Relaxed structures from a DFT study of Co on Sc's site in Sc2O3 (Ia-3)

They can include metastable forms and reference structures, such as a clean host or a free molecule. Learned potentials proposed many of the starting structures, and made any amorphous part.

A periodic cell (CoO48Sc31, charge +1, net moment 1 μB), relaxed in HSE06:
80
Lattice="0 0 -9.8336 0 9.8336 0 9.8336 0 0" pbc="T T T"
Sc 7.392 2.068 -9.82
Sc 2.454 2.807 -9.796
O 8.573 8.617 -9.033
O 3.554 1.3 -8.901
O 6.321 3.619 -8.896
O 1.386 6.246 -8.899
O 9.026 1.261 -8.619
O 5.861 6.324 -8.557
O 1.217 9.027 -8.575
O 0.933 3.555 -8.535
O 8.541 5.912 -8.456
O 3.922 8.453 -8.546
O 6.245 0.936 -8.449
O 3.62 3.975 -8.446
Sc 0.015 7.393 -7.769
Sc 4.936 2.47 -7.728
Sc 2.806 0.037 -7.38
Sc 2.107 4.936 -7.367
Sc 7.027 4.93 -7.382
Sc 7.765 9.818 -7.395
Sc 0.036 2.455 -7.029
Sc 4.901 7.377 -7.03
O 1.299 0.935 -6.282
O 8.552 3.972 -6.325
O 3.621 5.864 -6.3
O 6.213 8.892 -6.325
O 3.975 1.39 -6.216
O 5.864 3.536 -6.214
O 0.939 6.322 -6.216
O 8.895 8.445 -6.25
O 8.452 1.29 -5.914
O 1.389 3.621 -5.861
O 6.297 6.211 -5.868
O 3.51 8.554 -5.864
Sc -0.001 -0.001 -4.919
Sc 4.916 0 -4.919
Sc 2.469 2.107 -4.901
Sc 7.377 2.805 -4.933
Sc -0.001 4.916 -4.919
Sc 4.916 4.917 -4.92
Sc 2.454 7.028 -4.906
Sc 7.362 7.726 -4.938
O 6.322 1.28 -3.974
O 3.534 3.622 -3.971
O 8.442 6.212 -3.978
O 1.379 8.543 -3.925
O 0.936 1.388 -3.589
O 8.892 3.511 -3.622
O 3.967 6.297 -3.624
O 5.856 8.443 -3.623
O 8.532 8.899 -3.557
O 3.619 0.941 -3.514
O 6.21 3.969 -3.538
O 1.279 5.861 -3.513
Sc 4.93 2.455 -2.808
Sc 9.794 7.378 -2.81
Sc 2.804 4.902 -2.457
Sc 7.724 4.897 -2.472
Sc 7.025 9.795 -2.458
Sc 2.066 0.016 -2.444
Sc 9.816 2.44 -2.07
Sc 4.896 7.364 -2.11
O 1.289 3.921 -1.382
O 6.211 5.858 -1.393
O 3.585 8.897 -1.39
O 8.614 0.806 -1.263
O 5.909 1.38 -1.292
O 3.971 3.51 -1.281
O 8.898 6.278 -1.304
O 0.805 8.572 -1.22
O 8.445 3.586 -0.94
O 3.51 6.213 -0.943
O 6.278 8.533 -0.937
O 1.258 1.216 -0.806
Sc 4.915 -0.001 -0.003
Co 9.832 -0.001 -0.003
Sc 4.916 4.917 -0.002
Sc 9.832 4.916 -0.002
Sc 7.377 7.025 -0.043
Sc 2.44 7.765 -0.018

A periodic cell (CoO48Sc31), relaxed in HSE06:
80
Lattice="0 0 -9.8336 0 9.8336 0 9.8336 0 0" pbc="T T T"
Sc 7.412 2.057 -9.818
Sc 2.441 2.791 -9.814
O 8.534 8.591 -8.994
O 3.549 1.298 -8.898
O 6.319 3.619 -8.895
O 1.387 6.235 -8.902
O 8.992 1.297 -8.593
O 5.862 6.32 -8.553
O 0.935 3.549 -8.538
O 8.541 5.892 -8.455
O 3.939 8.451 -8.546
O 1.242 8.992 -8.536
O 6.234 0.933 -8.446
O 3.621 3.974 -8.443
Sc 0.017 7.413 -7.778
Sc 4.931 2.463 -7.732
Sc 2.793 0.021 -7.395
Sc 2.103 4.932 -7.374
Sc 7.027 4.926 -7.385
Sc 7.774 9.815 -7.416
Sc 0.021 2.441 -7.043
Sc 4.906 7.382 -7.032
O 1.298 0.937 -6.286
O 8.549 3.969 -6.325
O 3.621 5.862 -6.304
O 6.214 8.892 -6.322
O 3.975 1.393 -6.214
O 5.862 3.532 -6.213
O 0.94 6.319 -6.218
O 8.899 8.444 -6.237
O 8.45 1.291 -5.895
O 1.391 3.622 -5.862
O 6.3 6.21 -5.865
O 3.511 8.55 -5.866
Sc 4.915 0 -4.92
Sc 9.833 0.001 -4.921
Sc 2.462 2.104 -4.904
Sc 7.381 2.805 -4.928
Sc -0.001 4.917 -4.92
Sc 4.915 4.916 -4.919
Sc 2.45 7.029 -4.91
Sc 7.37 7.728 -4.935
O 6.319 1.284 -3.973
O 3.53 3.623 -3.974
O 8.44 6.21 -3.977
O 1.38 8.544 -3.945
O 0.932 1.389 -3.6
O 8.892 3.513 -3.62
O 3.969 6.302 -3.626
O 5.858 8.44 -3.626
O 8.534 8.896 -3.552
O 3.617 0.941 -3.516
O 6.21 3.97 -3.534
O 1.282 5.864 -3.514
Sc 4.924 2.451 -2.807
Sc 9.812 7.392 -2.795
Sc 2.805 4.907 -2.454
Sc 7.728 4.902 -2.465
Sc 2.056 0.017 -2.421
Sc 7.04 9.813 -2.445
Sc 9.814 2.419 -2.059
Sc 4.901 7.37 -2.107
O 1.29 3.941 -1.384
O 6.21 5.859 -1.395
O 3.598 8.9 -1.392
O 8.59 0.84 -1.301
O 5.891 1.382 -1.293
O 3.968 3.512 -1.286
O 8.894 6.286 -1.3
O 0.839 8.534 -1.244
O 8.443 3.598 -0.935
O 3.512 6.215 -0.944
O 6.283 8.536 -0.942
O 1.298 1.242 -0.842
Co 0 0.001 -0.002
Sc 4.915 0 -0.003
Sc 4.915 4.917 -0.003
Sc 9.832 4.917 -0.003
Sc 7.39 7.043 -0.023
Sc 2.419 7.774 -0.021

A periodic cell (CoO48Sc31, charge -1, net moment 3 μB), relaxed in HSE06 with forces of up to 0.13 eV/Å left:
80
Lattice="0 0 -9.8336 0 9.8336 0 9.8336 0 0" pbc="T T T"
Sc 7.406 2.08 -9.832
Sc 7.39 7.035 -9.829
O 3.532 1.294 -8.893
O 6.301 3.621 -8.897
O 1.386 6.204 -8.902
O 8.418 8.522 -8.869
O 8.865 1.414 -8.523
O 0.942 3.533 -8.543
O 8.539 5.843 -8.452
O 5.856 6.303 -8.543
O 3.989 8.449 -8.543
O 6.201 0.933 -8.449
O 3.626 3.976 -8.446
O 1.312 8.864 -8.422
Sc -0.001 7.406 -7.756
Sc 4.919 2.454 -7.734
Sc 2.098 4.919 -7.382
Sc 7.023 4.912 -7.386
Sc 2.796 9.826 -7.392
Sc 7.751 9.831 -7.408
Sc 9.824 2.445 -7.039
Sc 4.92 7.382 -7.026
O 1.292 0.944 -6.303
O 8.538 3.976 -6.303
O 3.625 5.856 -6.308
O 6.21 8.894 -6.307
O 3.975 1.39 -6.208
O 5.856 3.528 -6.209
O 0.938 6.304 -6.214
O 8.899 8.447 -6.206
O 1.389 3.627 -5.859
O 6.305 6.207 -5.86
O 3.53 8.541 -5.86
O 8.449 1.292 -5.847
Sc -0.001 0 -4.918
Sc 4.916 0.001 -4.92
Sc 2.453 2.101 -4.916
Sc 7.381 2.808 -4.915
Sc 4.916 4.917 -4.92
Sc 9.833 4.916 -4.919
Sc 2.45 7.024 -4.924
Sc 7.378 7.733 -4.922
O 6.301 1.292 -3.978
O 3.528 3.627 -3.978
O 8.442 6.206 -3.981
O 1.384 8.54 -3.992
O 0.933 1.388 -3.633
O 8.893 3.529 -3.625
O 3.975 6.304 -3.628
O 5.855 8.443 -3.63
O 3.621 0.939 -3.532
O 6.207 3.977 -3.531
O 1.293 5.858 -3.535
O 8.539 8.89 -3.535
Sc 4.912 2.45 -2.812
Sc 0.005 7.389 -2.8
Sc 2.806 4.92 -2.453
Sc 7.734 4.915 -2.457
Sc 2.079 0.003 -2.431
Sc 7.035 0.007 -2.446
Sc 9.831 2.428 -2.083
Sc 4.914 7.379 -2.103
O 8.519 0.968 -1.417
O 1.292 3.99 -1.386
O 6.205 5.856 -1.393
O 3.628 8.899 -1.391
O 5.842 1.384 -1.294
O 3.975 3.531 -1.296
O 8.89 6.301 -1.296
O 0.967 8.419 -1.315
O 1.413 1.311 -0.97
O 8.444 3.629 -0.937
O 3.53 6.211 -0.943
O 6.3 8.54 -0.945
Co 9.832 -0.001 -0.003
Sc 2.441 2.797 -0.01
Sc 4.916 4.917 -0.002
Sc 9.831 4.916 -0.002
Sc 2.426 7.752 -0.006
Sc 4.915 9.832 -0.003

A periodic cell (CoO48Sc31, charge -2, net moment 2 μB), relaxed in HSE06:
80
Lattice="0 0 -9.8336 0 9.8336 0 9.8336 0 0" pbc="T T T"
Co 0.003 0.009 -9.828
Sc 7.391 7.035 -9.82
Sc 2.419 7.748 -9.824
O 3.526 1.295 -8.891
O 6.293 3.62 -8.903
O 1.382 6.186 -8.904
O 8.335 8.476 -8.787
O 6.184 0.931 -8.455
O 8.784 1.496 -8.478
O 0.945 3.526 -8.543
O 8.534 5.814 -8.455
O 5.851 6.293 -8.537
O 4.016 8.454 -8.538
O 3.628 3.979 -8.444
O 1.356 8.786 -8.34
Sc 9.818 7.412 -7.754
Sc 4.917 2.45 -7.74
Sc 7.747 0.015 -7.416
Sc 2.093 4.916 -7.386
Sc 7.019 4.901 -7.39
Sc 2.796 9.819 -7.395
Sc 9.816 2.443 -7.039
Sc 4.929 7.387 -7.022
O 1.292 0.947 -6.308
O 8.534 3.981 -6.294
O 3.626 5.854 -6.312
O 6.211 8.899 -6.299
O 3.979 1.394 -6.206
O 5.854 3.526 -6.208
O 0.933 6.295 -6.216
O 8.901 8.451 -6.19
O 1.392 3.628 -5.855
O 6.307 6.205 -5.858
O 3.539 8.536 -5.856
O 8.454 1.297 -5.817
Sc 4.916 0 -4.92
Sc 2.45 2.094 -4.918
Sc 7.385 2.812 -4.907
Sc -0.001 4.916 -4.919
Sc 4.915 4.917 -4.92
Sc 2.446 7.019 -4.933
Sc 7.381 7.739 -4.92
Sc 9.833 9.832 -4.918
O 6.292 1.297 -3.983
O 3.525 3.628 -3.98
O 8.438 6.204 -3.985
O 1.379 8.534 -4.022
O 0.93 1.383 -3.649
O 8.897 3.537 -3.624
O 3.978 6.307 -3.629
O 5.851 8.44 -3.633
O 3.62 0.933 -3.54
O 6.205 3.978 -3.528
O 1.297 5.852 -3.544
O 8.538 8.887 -3.529
Sc 4.902 2.446 -2.817
Sc 0.014 7.391 -2.801
Sc 7.739 4.917 -2.453
Sc 7.035 0.015 -2.444
Sc 2.811 4.93 -2.449
Sc 2.082 9.819 -2.424
Sc 0.012 2.42 -2.086
Sc 4.916 7.383 -2.097
O 8.474 1.048 -1.498
O 1.296 4.019 -1.382
O 6.203 5.853 -1.396
O 1.048 8.335 -1.362
O 3.646 8.901 -1.386
O 5.814 1.38 -1.3
O 3.98 3.541 -1.3
O 8.886 6.307 -1.296
O 1.495 1.356 -1.051
O 8.449 3.647 -0.935
O 3.537 6.212 -0.937
O 6.307 8.539 -0.948
Sc 7.413 2.084 -0.015
Sc 2.439 2.797 -0.019
Sc 4.916 4.917 -0.002
Sc 9.831 4.917 -0.002
Sc 4.915 9.832 -0.003

A periodic cell (CoO48Sc31, charge +4), relaxed in HSE06 with forces of up to 0.17 eV/Å left:
80
Lattice="0 0 -9.8336 0 9.8336 0 9.8336 0 0" pbc="T T T"
Co 9.603 0.248 -9.829
Sc 2.472 2.822 -9.778
Sc 2.696 7.575 -9.789
O 8.474 8.787 -9.046
O 3.549 1.301 -8.905
O 6.318 3.637 -8.896
O 1.415 6.25 -8.863
O 1.106 9.015 -8.942
O 8.983 1.374 -8.652
O 5.851 6.326 -8.569
O 6.234 0.968 -8.456
O 0.928 3.556 -8.541
O 3.621 3.981 -8.456
O 8.537 5.953 -8.469
O 3.936 8.457 -8.499
Sc 4.936 2.495 -7.72
Sc 9.807 7.312 -7.73
Sc 2.13 4.932 -7.354
Sc 7.029 4.939 -7.374
Sc 7.698 0.008 -7.34
Sc 2.916 0.09 -7.317
Sc 0.061 2.49 -7.007
Sc 4.916 7.349 -7.007
O 1.306 0.856 -6.351
O 8.562 3.969 -6.348
O 3.615 5.871 -6.288
O 8.903 8.452 -6.265
O 6.211 8.895 -6.316
O 3.994 1.391 -6.206
O 5.873 3.541 -6.225
O 0.931 6.329 -6.215
O 8.482 1.288 -5.911
O 1.4 3.593 -5.87
O 6.305 6.212 -5.873
O 3.506 8.562 -5.831
Sc 0.007 4.888 -4.951
Sc 7.361 7.717 -4.96
Sc 2.48 2.112 -4.903
Sc 7.373 2.798 -4.948
Sc 4.922 4.907 -4.929
Sc 2.472 7.026 -4.882
Sc 0.004 9.83 -4.906
Sc 4.929 9.822 -4.906
O 6.323 1.268 -3.986
O 3.544 3.599 -3.989
O 8.438 6.188 -4.014
O 1.39 8.523 -3.73
O 0.966 1.39 -3.602
O 8.89 3.511 -3.646
O 3.966 6.278 -3.629
O 5.862 8.427 -3.638
O 3.628 0.93 -3.5
O 6.218 3.965 -3.544
O 1.275 5.818 -3.545
O 8.54 8.879 -3.544
Sc 9.736 7.25 -2.913
Sc 4.945 2.467 -2.819
Sc 2.163 0.066 -2.458
Sc 2.813 4.859 -2.493
Sc 7.711 4.884 -2.487
Sc 6.987 9.77 -2.505
Sc 4.919 7.335 -2.154
Sc 9.829 2.512 -2.137
O 1.295 3.918 -1.391
O 6.241 5.867 -1.402
O 3.564 8.841 -1.364
O 8.585 0.817 -1.297
O 5.905 1.377 -1.306
O 3.973 3.484 -1.289
O 8.938 6.32 -1.318
O 8.447 3.593 -0.958
O 3.568 6.147 -0.97
O 6.269 8.539 -0.957
O 1.141 1.221 -0.783
O 0.824 8.595 -0.47
Sc 7.35 7.041 -0.064
Sc 4.927 0.015 -0.009
Sc 7.287 2.153 -0.012
Sc 0.013 4.919 -0.013
Sc 4.947 4.887 -0.018

A periodic cell (CoO48Sc31, charge +4, net moment 2 μB), relaxed in HSE06 with forces of up to 0.13 eV/Å left:
80
Lattice="0 0 -9.8336 0 9.8336 0 9.8336 0 0" pbc="T T T"
Co 9.62 0.244 -9.791
Sc 2.472 2.829 -9.781
Sc 2.709 7.569 -9.783
O 8.464 8.744 -9.002
O 3.546 1.3 -8.908
O 6.322 3.634 -8.905
O 1.411 6.258 -8.864
O 1.113 9.018 -8.897
O 9.028 1.359 -8.666
O 5.846 6.324 -8.57
O 6.25 0.971 -8.462
O 0.923 3.553 -8.536
O 3.624 3.983 -8.459
O 8.536 5.941 -8.474
O 3.944 8.462 -8.501
Sc 4.938 2.492 -7.727
Sc 9.79 7.313 -7.733
Sc 2.124 4.938 -7.362
Sc 7.03 4.941 -7.377
Sc 2.919 0.09 -7.315
Sc 7.686 9.821 -7.329
Sc 0.072 2.505 -6.982
Sc 4.913 7.348 -7.008
O 1.307 0.86 -6.355
O 8.565 3.972 -6.348
O 3.613 5.871 -6.292
O 8.898 8.446 -6.251
O 6.205 8.891 -6.316
O 3.999 1.392 -6.209
O 5.873 3.542 -6.231
O 0.928 6.328 -6.214
O 8.483 1.288 -5.925
O 1.402 3.598 -5.864
O 6.303 6.211 -5.876
O 3.506 8.56 -5.832
Sc 7.372 2.799 -4.952
Sc 7.362 7.715 -4.957
Sc 2.483 2.109 -4.904
Sc 0.002 4.894 -4.947
Sc 4.92 4.908 -4.931
Sc 2.467 7.027 -4.884
Sc 0.004 9.831 -4.909
Sc 4.927 9.82 -4.907
O 6.323 1.267 -3.991
O 3.544 3.598 -3.993
O 8.433 6.186 -4.016
O 8.887 3.51 -3.653
O 1.384 8.526 -3.726
O 0.968 1.396 -3.613
O 3.963 6.278 -3.632
O 5.859 8.427 -3.644
O 3.633 0.931 -3.501
O 6.217 3.965 -3.548
O 1.274 5.819 -3.545
O 8.537 8.881 -3.547
Sc 9.729 7.249 -2.921
Sc 4.947 2.471 -2.824
Sc 2.163 0.076 -2.466
Sc 2.814 4.861 -2.496
Sc 7.711 4.885 -2.489
Sc 6.986 9.763 -2.508
Sc 4.92 7.34 -2.152
Sc 0.002 2.516 -2.137
O 1.296 3.929 -1.39
O 6.243 5.862 -1.405
O 3.548 8.84 -1.363
O 8.587 0.784 -1.284
O 5.911 1.378 -1.312
O 3.974 3.481 -1.293
O 8.939 6.336 -1.314
O 8.446 3.595 -0.964
O 3.57 6.145 -0.972
O 6.247 8.535 -0.968
O 1.135 1.242 -0.813
O 0.834 8.611 -0.415
Sc 7.343 7.051 -0.061
Sc 4.926 0.016 -0.011
Sc 7.285 2.151 -0.029
Sc 0.01 4.921 -0.018
Sc 4.952 4.886 -0.027

A periodic cell (CoO48Sc31, charge +4), relaxed in HSE06:
80
Lattice="0 0 -9.8336 0 9.8336 0 9.8336 0 0" pbc="T T T"
Sc 7.381 2.078 -9.816
Sc 2.446 2.808 -9.753
O 8.627 8.661 -9.107
O 3.537 1.289 -8.904
O 1.404 6.243 -8.91
O 6.331 3.635 -8.814
O 9.049 1.249 -8.63
O 5.875 6.346 -8.586
O 3.907 8.441 -8.554
O 1.231 9.041 -8.582
O 6.246 0.926 -8.459
O 0.918 3.559 -8.524
O 3.615 3.973 -8.454
O 8.562 5.96 -8.472
Sc 4.908 2.428 -7.813
Sc 0.05 7.402 -7.767
Sc 7.115 5.017 -7.463
Sc 2.797 0.049 -7.384
Sc 2.111 4.934 -7.369
Sc 7.743 9.821 -7.365
Sc 4.892 7.373 -7.053
Sc 0.047 2.457 -7.019
O 1.327 0.952 -6.264
O 8.471 3.949 -6.303
O 3.618 5.871 -6.285
O 8.897 8.442 -6.277
O 6.213 8.861 -6.32
O 4.021 1.47 -6.193
O 0.924 6.329 -6.232
O 5.756 3.334 -6.137
O 8.464 1.28 -5.916
O 1.362 3.631 -5.857
O 6.304 6.123 -5.899
O 3.499 8.595 -5.89
Sc 2.396 7.086 -4.979
Sc 7.378 7.689 -4.962
Sc 4.915 0 -4.919
Sc 9.832 0 -4.919
Sc 2.453 2.145 -4.878
Sc 7.435 2.747 -4.859
Sc 4.916 4.917 -4.919
Sc 9.832 4.917 -4.919
O 8.468 6.203 -3.981
O 6.332 1.238 -3.949
O 3.527 3.71 -3.939
O 1.367 8.554 -3.922
O 4.076 6.5 -3.702
O 0.935 1.39 -3.561
O 8.908 3.505 -3.607
O 6.213 3.962 -3.553
O 5.81 8.363 -3.645
O 8.504 8.88 -3.574
O 3.618 0.972 -3.518
O 1.36 5.883 -3.537
Sc 4.94 2.46 -2.786
Sc 9.785 7.375 -2.819
Sc 2.088 0.011 -2.473
Sc 7.72 4.898 -2.47
Sc 7.035 9.785 -2.455
Sc 2.716 4.817 -2.375
Sc 9.78 2.43 -2.071
Sc 4.922 7.405 -2.026
O 1.269 3.872 -1.367
O 6.217 5.859 -1.384
O 3.586 8.908 -1.379
O 8.6 0.791 -1.256
O 5.924 1.391 -1.284
O 3.955 3.486 -1.253
O 8.912 6.274 -1.314
O 0.781 8.584 -1.208
O 3.5 6.198 -1.025
O 8.427 3.59 -0.928
O 6.294 8.544 -0.935
O 1.204 1.173 -0.732
Sc 7.385 7.025 -0.085
Sc 4.916 0 -0.002
Co 9.832 0 -0.002
Sc -0.001 4.917 -0.003
Sc 4.915 4.916 -0.003
Sc 2.449 7.755 -0.024

A periodic cell (CoO48Sc31, net moment 2 μB), relaxed in HSE06:
80
Lattice="0 0 -9.8336 0 9.8336 0 9.8336 0 0" pbc="T T T"
Sc 7.414 2.06 -9.823
Sc 7.37 7.016 -9.832
O 3.55 1.3 -8.897
O 6.321 3.612 -8.898
O 1.376 6.243 -8.896
O 8.396 8.493 -8.866
O 8.998 1.268 -8.601
O 0.94 3.541 -8.545
O 8.538 5.837 -8.452
O 5.845 6.303 -8.543
O 3.93 8.45 -8.545
O 1.208 8.989 -8.542
O 6.234 0.935 -8.449
O 3.631 3.985 -8.441
Sc 9.803 7.387 -7.762
Sc 4.93 2.462 -7.735
Sc 2.796 0.025 -7.393
Sc 2.101 4.932 -7.376
Sc 7.02 4.912 -7.379
Sc 7.747 9.791 -7.396
Sc 0.024 2.441 -7.039
Sc 4.903 7.376 -7.025
O 1.299 0.936 -6.298
O 8.548 3.965 -6.316
O 3.619 5.864 -6.301
O 6.202 8.886 -6.308
O 3.974 1.386 -6.219
O 5.859 3.527 -6.21
O 0.934 6.312 -6.214
O 8.9 8.436 -6.202
O 8.455 1.29 -5.896
O 1.389 3.621 -5.867
O 6.299 6.207 -5.86
O 3.509 8.551 -5.866
Sc 4.916 0 -4.919
Sc 9.833 -0.001 -4.919
Sc 2.465 2.109 -4.915
Sc 7.386 2.804 -4.928
Sc 4.915 4.917 -4.919
Sc 9.833 4.916 -4.919
Sc 2.445 7.029 -4.911
Sc 7.366 7.724 -4.923
O 6.322 1.282 -3.972
O 3.533 3.626 -3.978
O 8.442 6.211 -3.971
O 1.377 8.543 -3.942
O 0.931 1.397 -3.636
O 8.897 3.52 -3.624
O 3.972 6.306 -3.628
O 5.857 8.447 -3.619
O 3.629 0.947 -3.531
O 6.212 3.969 -3.538
O 1.283 5.868 -3.522
O 8.532 8.898 -3.541
Sc 4.928 2.457 -2.812
Sc 9.807 7.392 -2.799
Sc 2.81 4.921 -2.46
Sc 7.73 4.901 -2.463
Sc 2.084 0.043 -2.442
Sc 7.035 9.808 -2.445
Sc 0.028 2.446 -2.077
Sc 4.901 7.371 -2.103
O 1.293 3.996 -1.386
O 6.2 5.848 -1.398
O 3.597 8.898 -1.389
O 8.623 0.843 -1.297
O 5.901 1.383 -1.293
O 3.986 3.531 -1.296
O 8.892 6.292 -1.294
O 0.833 8.564 -1.238
O 1.435 1.339 -0.973
O 8.455 3.589 -0.943
O 3.51 6.221 -0.941
O 6.282 8.533 -0.941
Sc 4.915 0 -0.003
Co 9.833 0 -0.003
Sc 2.461 2.816 -0.007
Sc 4.916 4.917 -0.002
Sc 9.832 4.916 -0.002
Sc 2.418 7.773 -0.015

A periodic cell (CoO48Sc31, net moment 4 μB), relaxed in HSE06 with forces of up to 0.10 eV/Å left:
80
Lattice="0 0 -9.8336 0 9.8336 0 9.8336 0 0" pbc="T T T"
Sc 7.392 2.082 -9.831
Sc 2.448 2.803 -9.828
O 3.541 1.295 -8.896
O 6.312 3.62 -8.897
O 1.386 6.222 -8.9
O 8.476 8.557 -8.934
O 8.956 1.324 -8.587
O 6.226 0.935 -8.451
O 0.939 3.538 -8.542
O 8.541 5.869 -8.451
O 5.857 6.311 -8.547
O 3.959 8.448 -8.545
O 1.267 8.933 -8.484
O 3.625 3.975 -8.445
Sc 0.005 7.392 -7.753
Sc 4.926 2.46 -7.731
Sc 2.799 0.01 -7.387
Sc 2.103 4.925 -7.377
Sc 7.025 4.92 -7.383
Sc 7.749 9.813 -7.398
Sc 0.014 2.448 -7.038
Sc 4.909 7.376 -7.025
O 1.294 0.939 -6.297
O 8.547 3.971 -6.316
O 3.621 5.859 -6.303
O 6.21 8.891 -6.315
O 3.975 1.39 -6.212
O 5.859 3.531 -6.212
O 0.94 6.312 -6.212
O 8.898 8.444 -6.219
O 8.45 1.289 -5.886
O 1.388 3.623 -5.862
O 6.302 6.209 -5.863
O 3.519 8.547 -5.861
Sc 0 -0.001 -4.918
Sc 4.916 0 -4.919
Sc 2.459 2.105 -4.912
Sc 7.378 2.806 -4.928
Sc 4.916 4.917 -4.92
Sc 9.832 4.916 -4.919
Sc 2.453 7.027 -4.912
Sc 7.372 7.728 -4.926
O 6.312 1.286 -3.977
O 3.531 3.624 -3.976
O 8.443 6.21 -3.977
O 1.383 8.543 -3.952
O 0.932 1.39 -3.619
O 8.891 3.521 -3.626
O 3.971 6.301 -3.626
O 5.856 8.444 -3.627
O 3.622 0.942 -3.524
O 6.209 3.973 -3.535
O 1.285 5.863 -3.523
O 8.536 8.895 -3.542
Sc 4.923 2.456 -2.811
Sc 9.815 7.386 -2.802
Sc 2.805 4.912 -2.456
Sc 7.728 4.909 -2.462
Sc 7.031 9.823 -2.451
Sc 2.082 0.021 -2.442
Sc 9.825 2.442 -2.085
Sc 4.906 7.373 -2.107
O 8.564 0.9 -1.355
O 1.289 3.965 -1.386
O 6.205 5.857 -1.394
O 3.604 8.897 -1.389
O 5.872 1.384 -1.292
O 3.974 3.523 -1.291
O 8.894 6.295 -1.297
O 0.876 8.508 -1.252
O 1.354 1.275 -0.904
O 8.445 3.611 -0.939
O 3.519 6.212 -0.942
O 6.291 8.538 -0.941
Sc 4.915 -0.001 -0.003
Co 9.832 -0.001 -0.003
Sc 4.917 4.917 -0.002
Sc 9.831 4.916 -0.001
Sc 7.383 7.028 -0.011
Sc 2.44 7.752 -0.006

A periodic cell (CoO48Sc31, charge +1, net moment 3 μB), relaxed in HSE06 with forces of up to 0.14 eV/Å left:
80
Lattice="0 0 -9.8336 0 9.8336 0 9.8336 0 0" pbc="T T T"
Sc 2.461 2.813 -9.777
Sc 2.47 7.752 -9.804
O 8.616 8.652 -9.079
O 3.543 1.291 -8.9
O 6.313 3.627 -8.897
O 1.401 6.205 -8.904
O 9.021 1.278 -8.639
O 5.866 6.319 -8.56
O 6.253 0.941 -8.455
O 0.933 3.546 -8.53
O 8.543 5.936 -8.464
O 3.984 8.45 -8.542
O 3.62 3.973 -8.441
O 1.317 8.894 -8.438
Sc 4.933 2.464 -7.729
Sc 0.065 7.381 -7.739
Sc 2.814 0.005 -7.371
Sc 2.113 4.928 -7.361
Sc 7.031 4.938 -7.387
Sc 7.76 9.832 -7.39
Sc 0.05 2.461 -7.019
Sc 4.916 7.374 -7.026
O 1.3 0.934 -6.274
O 8.556 3.974 -6.333
O 3.625 5.862 -6.298
O 8.894 8.45 -6.263
O 6.222 8.899 -6.328
O 3.982 1.391 -6.206
O 5.864 3.54 -6.221
O 0.947 6.315 -6.203
O 8.45 1.294 -5.923
O 1.39 3.623 -5.853
O 6.301 6.212 -5.866
O 3.523 8.543 -5.85
Sc 9.832 0 -4.921
Sc 2.468 2.103 -4.904
Sc 7.366 2.813 -4.941
Sc 4.915 4.916 -4.918
Sc 9.832 4.917 -4.92
Sc 2.465 7.021 -4.896
Sc 7.364 7.729 -4.937
Sc 4.915 9.832 -4.919
O 6.307 1.289 -3.988
O 3.527 3.62 -3.974
O 8.441 6.21 -3.984
O 1.379 8.541 -3.916
O 0.938 1.381 -3.576
O 8.885 3.518 -3.635
O 3.967 6.293 -3.619
O 5.85 8.441 -3.633
O 8.532 8.897 -3.565
O 3.608 0.934 -3.511
O 6.205 3.971 -3.541
O 1.275 5.857 -3.506
Sc 4.914 2.46 -2.814
Sc 9.783 7.371 -2.817
Sc 2.802 4.897 -2.45
Sc 7.717 4.904 -2.477
Sc 7.018 9.829 -2.468
Sc 2.073 -0.001 -2.448
Sc 9.766 2.452 -2.099
Sc 4.896 7.369 -2.111
O 8.514 0.939 -1.401
O 1.289 3.896 -1.376
O 6.212 5.861 -1.396
O 3.58 8.893 -1.381
O 5.847 1.383 -1.298
O 3.964 3.512 -1.279
O 8.897 6.287 -1.308
O 0.809 8.557 -1.199
O 8.43 3.628 -0.934
O 3.518 6.207 -0.94
O 6.287 8.542 -0.94
O 1.217 1.182 -0.76
Sc 7.37 7.022 -0.06
Co 0 0.001 -0.002
Sc 4.917 0.001 -0.002
Sc 7.36 2.081 -0.035
Sc 0 4.916 -0.003
Sc 4.914 4.915 -0.004
